Within DFT-r2SCAN, BCrO₄Pb [Pnma] is found to have a largest spin moment on one atom of 2.890 μB.
Experiment gives BiFeO3 (R3c) an ordered moment of 3.9 μB (for Fe, give or take 0.2, including the spin that spreads onto neighbouring oxygen, at 5 K, by inelastic neutron scattering, on a single crystal). α-BiFeO₃ was studied in DFT-HSE06 (remark: not the ground state), where its largest spin moment on one atom equals 4.044 μB.
In the lab, InNi2O6Sb (R3) shows an ordered moment of 1.89 μB (for Ni, at 1.7 K, by neutron diffraction, on a powder). Within DFT-r2SCAN, InNi₂O₆Sb [R3] (-1% isotropic strain within the (0001) plane) is found to have a largest spin moment on one atom of 1.595 μB.
Within DFT-r2SCAN, BiO₁₀V₄ [C2/m] is found to have a largest spin moment on one atom of 1.050 μB.